DFT results

crystal	space group	functional	remark	result	measured
perovskite-type RbNbO3	Amm2, no. 38	LDA	-	mean electronic relative permittivity 5.371	-
Al3As2Sb	P3m1, no. 156	PBE	doubtful	mean electronic relative permittivity 10.75; long-wavelength refractive index (mean over directions) 3.279	-
ordered In0.5Al0.5N	Cm, no. 8	PBEsol	doubtful	mean electronic relative permittivity 6.193; long-wavelength refractive index (mean over directions) 2.489	-
defect chalcopyrite CdGa2Te4	-	LDA	doubtful	mean electronic relative permittivity 10.91; long-wavelength refractive index (mean over directions) 3.303	refractive index = 3 (spectroscopic ellipsometry)